r2SCAN meta-GGA run on intermetallic BaPtAl2 in Cmcm, No. 63, neutral vacant Ba site (Va_Ba), 32-atom supercell, referenced to the pure elements finished: E_f = 2.4 eV
r2SCAN meta-GGA run on NiCo2Se4 in C2/m, (010) surface, 7.1 Å film finished: WF = 5.2 eV
HSE06 hybrid DFT run on vanadium oxide (VO2) in I4/m, No. 87, (100) surface plane, 15.0 Å thick film finished: E_vac − E_VBM = 6.6 eV
rev-vdW-DF2 run on intermetallic Ca3PtZn3 in P-1, No. 2 finished: density of states within about 0.4 eV of the Fermi energy = 0.601 states/eV per atom
HSE06 hybrid DFT run on HgZn3Se3Te in Pm, S substituting for Se (next to 1 Hg and 3 Zn), 16.7% S finished: computed largest energy gap near the Fermi level = 1.052 eV, computed E_LUMO − E_HOMO = 1.052 eV
r2SCAN+SOC run on Hf6AlAs2 in P-62m, (10-10) surface, 18.8 Å film (remark: doubtful: it includes the strain energy of another functional's geometry) finished: specific surface energy = 1.8 J/m2
PBEsol+SOC run on TiMnIrZn in F-43m, (110) surface, 4.2 Å film (remark: doubtful) finished: magnetic moment = 0.7 Bohr magnetons per atom
HSE06 hybrid DFT run on magnesium molybdenum oxide (MgMoO4) in P4/nbm, No. 125 finished: computed band gap = 3.6 eV; vs lab value: MgMoO4 (C2/m): optical gap = 4.97 eV (the energy at which the edge's Urbach tails converge, from 100 to 500 K, by optical absorption, on a single crystal)